{"formula": "8H-zinc monosulfide", "xc": "Stillinger-Weber (force field)", "volume [Å³/atom]": 19.7, "experimental value": "volume = 19.71 Å³/atom (8-layer polytype, diffraction)"}
{"formula": "Ru6MoW", "sg": "P-6m2", "case": "-4.5% biaxial strain in the (11-20) plane", "xc": "MACE-MPA-0 (machine-learned potential)", "volume [Å³/atom]": 13.9}
{"formula": "PdCo2TiSi8", "sg": "P4/mmm", "xc": "PBE", "volume [Å³/atom]": 14.6}
{"formula": "rutile palladium(IV) oxide", "xc": "PBEsol", "volume [Å³/atom]": 10.7}
{"formula": "GaAgOS", "sg": "P3m1", "case": "at 5 GPa", "xc": "SevenNet-l3i5 (machine-learned potential)", "volume [Å³/atom]": 15.8}
{"formula": "C15 Al2Ca", "case": "at 1 GPa", "xc": "PET-MAD-S 1.6 (machine-learned potential)", "volume [Å³/atom]": 20.9, "experimental value": "Al2Ca (Fd-3m) at ambient pressure: volume = 21.49 Å³/atom (diffraction)"}
{"formula": "ZrTi3N4", "sg": "C2/m", "case": "+3% biaxial strain in the (010) plane", "xc": "PBE", "volume [Å³/atom]": 10.7}
{"formula": "Gd3Mn4Co7B4", "sg": "Cmmm", "xc": "PBE+U", "volume [Å³/atom]": 12.5}
{"formula": "tantalum tetratelluride (TaTe4)", "sg": "P4/mcc", "case": "-3.6% biaxial strain in the (001) plane", "xc": "PBE", "volume [Å³/atom]": 28.6, "experimental value": "unstrained TaTe4 (P4cc): volume = 28.89 Å³/atom (diffraction)"}
{"formula": "Ge3SiO8", "sg": "Immm", "case": "-3.6% uniaxial strain along [100]", "xc": "PBE", "volume [Å³/atom]": 9.2}
{"formula": "GeHfO2S", "sg": "P4/mmm", "xc": "r²SCAN", "volume [Å³/atom]": 16.6}
{"formula": "TiZrHfN3", "sg": "C2/m", "case": "+1% biaxial strain in the (001) plane", "xc": "r²SCAN", "volume [Å³/atom]": 11.2}
{"formula": "palladium diselenide (PdSe2)", "sg": "Pa-3", "case": "+1.5% biaxial strain in the (110) plane", "xc": "LDA", "volume [Å³/atom]": 19.1, "experimental value": "unstrained PdSe2 (Pbca): volume = 21.20 Å³/atom (diffraction)"}
{"formula": "HgTe", "sg": "F-43m", "xc": "r2SCAN+SOC", "volume [Å³/atom]": 35.4, "experimental value": "volume = 33.70 Å³/atom (diffraction)"}
{"formula": "Ti4Si3Ge", "sg": "P2/m", "case": "+1.6% uniaxial strain along [001]", "xc": "SevenNet-l3i5 (machine-learned potential)", "remark": "doubtful", "volume [Å³/atom]": 15.0}
{"formula": "Hf2Si3C5", "sg": "P3m1", "case": "+2% biaxial strain in the (11-20) plane", "xc": "PET-OMAD-S+D3(BJ) (machine-learned potential)", "volume [Å³/atom]": 12.6}
{"formula": "Co10ZrCa", "sg": "P6/mmm", "xc": "rev-vdW-DF2", "volume [Å³/atom]": 13.0}
{"formula": "Ba3CdSb2O9", "sg": "P-3m1", "xc": "PBE", "volume [Å³/atom]": 14.9}
{"formula": "TiCdCu2Se4", "sg": "I-42m", "xc": "r²SCAN", "volume [Å³/atom]": 23.3}
{"formula": "CaPbS2", "sg": "R-3m", "xc": "PBE", "volume [Å³/atom]": 25.2}
{"formula": "Ni8PtRu3", "sg": "C2/m", "xc": "MACE-MPA-0 (machine-learned potential)", "volume [Å³/atom]": 12.2}
{"formula": "BeCdSeTe", "sg": "P3m1", "xc": "PBEsol", "volume [Å³/atom]": 24.9}
{"formula": "NbHf2TiSi4", "sg": "Pmmm", "xc": "PET-OMat-S (machine-learned potential)", "volume [Å³/atom]": 16.6}
{"formula": "Mn3Ba2As2O2", "sg": "I-4m2", "xc": "MACE-MPA-0 (machine-learned potential)", "volume [Å³/atom]": 21.0}